Computed values

We ran PBEsol on PbMnF6 in R-3, no. 148 (lattice fixed to that of PbReF6) (remark: doubtful) and found that its maximum local spin moment is 2.507 μ_B.
We ran LDA on VZn3 in Fm-3m (remark: doubtful: differences from other cells or methods may come from unequal k-meshes, smearings or other settings) and found that its maximum local spin moment is 1.756 μ_B.
We ran PBEsol+SOC on NiSnF6 in R-3, no. 148 (pressure: 10 GPa) and found that its maximum local spin moment is 1.676 μ_B and its maximum absolute m_orb over all atomic sites is 0.153 μ_B.
When Fe2O3 (diiron trioxide) in R-3c, no. 167 is calculated with HSE06, the maximum local spin moment is 0.954 μ_B. When it is measured, the ordered moment is 5 μB (α, corundum, for Fe).
When Cd2MnI2Cl4 in C2/m is calculated with MS2, the maximum local spin moment is 4.513 μ_B.
We ran vdW-DF-C09 on AuO2F6 in P-1 (at 4 GPa) and found that its maximum local spin moment is 0.496 μ_B.
When NiV2O6 (nickel(II) metavanadate) in C2/m, no. 12 is calculated with HSE06, the maximum local spin moment is 1.748 μ_B.
We ran HSEsol on RuCoPbO6 in P312 (at 6 GPa) and found that its maximum local spin moment is 1.729 μ_B.
When La2FeAlO6 in I4/m (+3% biaxial strain in the (001) plane) is calculated with r2SCAN+rVV10 (remark: not the ground state), the maximum local spin moment is 4.008 μ_B, the energy difference ΔE with respect to the unstrained lattice is 19.58 meV atom⁻¹ and the ⟨σ_∥⟩ (tension positive) is 8.634 GPa.
We ran PBEsol on CsLiMnTe2 in I-4m2, no. 119 ((001) biaxial strain, ε = -0.8%) (remark: not the ground state) and found that its maximum local spin moment is 4.331 μ_B, its energy difference ΔE with respect to the unstrained lattice is 0.529 meV atom⁻¹ and its ⟨σ_∥⟩ (tension positive) is -0.345 GPa.
When NiNbVO6 in P1 is calculated with vdW-DF-C09, the maximum local spin moment is 1.532 μ_B.
When MnZnS2 in P-4m2, no. 115 (lattice fixed to that of MnZnSe2) is calculated with MGGAC, the maximum local spin moment is 4.326 μ_B.
When pyrochlore Lu2V2O7 in Fd-3m is calculated with LDA+U, the maximum local spin moment is 1.009 μ_B. When Lu2V2O7 (Fd-3m) is measured, the ordered moment is 0.95 μB (powder, for V, 5 K, SQUID saturation moment per V).
When CaCo2O6 in P-31m, no. 162 (uniaxial [11-20] strain of +2.25%, laterally clamped) is calculated with HSE12s, the maximum local spin moment is 1.136 μ_B and the uniaxial stress (tension positive) is 5.102 GPa.
We ran LDA on Tl2MnSnSe4 in I-42m, no. 121 and found that its maximum local spin moment is 4.325 μ_B.
When MnO (manganous oxide) in P63mc, no. 186 (lattice fixed to that of CdO) is calculated with HISS, the maximum local spin moment is 4.467 μ_B. As measured, unstrained MnO (phase not stated) has an ordered moment of 4.58 μB (for Mn, type-II antiferromagnetic phase).
When CsRb2MnO4 in I-4, no. 82 (lattice fixed to that of CsRb2ReO4) is calculated with r2SCAN+rVV10, the maximum local spin moment is 1.558 μ_B.
We ran LDA on CaFeOS in P21, no. 4 and found that its maximum local spin moment is 3.373 μ_B.
When CoF3 in R-3c is calculated with r2SCAN+rVV10, the maximum local spin moment is 3.234 μ_B. In the lab, it shows an ordered moment of 4.4 μB (rhombohedral VF3 type, for Co, neutron diffraction).
When CoPt3O6 in Cmmm (at 4 GPa) is calculated with r2SCANh (remark: not the ground state), the maximum local spin moment is 2.713 μ_B.
We ran HSEsol on TiWS2Te2 in P-6m2, no. 187 (under uniaxial strain of -2% in the [11-20] direction) and found that its maximum local spin moment is 0.093 μ_B.
We ran HSE06 on Ba2LaRuO6 in P-1, no. 2 (pressure: 16 GPa) (remark: not the ground state) and found that its maximum local spin moment is 1.815 μ_B. In the lab, Ba2LaRuO6 (P-1) at ambient pressure shows an ordered moment of 1.96 μB (powder, for Ru, neutron diffraction).
We ran LDA (VWN) on La2GaFeO6 in R-3, no. 148 (remark: not the ground state) and found that its maximum local spin moment is 3.888 μ_B.
We ran rMGGAC on InMnVF6 in P312, no. 149 and found that its maximum local spin moment is 4.619 μ_B.
When ZnRhF6 in R-3, no. 148 is calculated with HSE06, the maximum local spin moment is 0.686 μ_B.
We ran LDA on SrRuTeO6 in P312, no. 149 (under uniaxial strain of -1.6% in the [0001] direction) and found that its maximum local spin moment is 1.399 μ_B.
We ran LDA on V2SnPtS8 in P3m1, no. 156 and found that its maximum local spin moment is 1.304 μ_B.
We ran rMS-RPBEl on hcp cobalt metal ([1-100], [0001] shear strain component = +4.5%) (remark: doubtful: the cells may differ in a second way, such as a distortion that only some of them made, so their differences needn't come from the stated change) and found that its maximum local spin moment is 1.737 μ_B, its energy difference ΔE with respect to the unstrained lattice is 2.757 meV atom⁻¹ and its shear stress is 2.792 GPa. Experimentally, unstrained Co (P63/mmc) has an ordered moment of 1.71 μB (powder, for Co).
We ran AM05 on FeCo in Amm2, no. 38 (remark: doubtful: the cells may be in different spin or electronic states, so their differences needn't come from the stated change) and found that its maximum local spin moment is 0.001 μ_B. As measured, FeCo (Pm-3m) has an ordered moment of 2.9 μB (for Fe, ordered alloy, neutron diffraction and magnetometer).
We ran r2SCAN on SrTiF5 in C2/c, no. 15 (pressure: 3 GPa) and found that its maximum local spin moment is 0.751 μ_B.
We ran r2SCAN on Ca2LaFeO6 in Fm-3m, no. 225 (remark: not the ground state) and found that its maximum local spin moment is 2.555 μ_B.
We ran r2SCAN+rVV10 on ilmenite-type MnNiO3 in R-3 and found that its maximum local spin moment is 2.552 μ_B. Experimentally, it has an ordered moment of 2.2 μB (for Mn, neutron diffraction).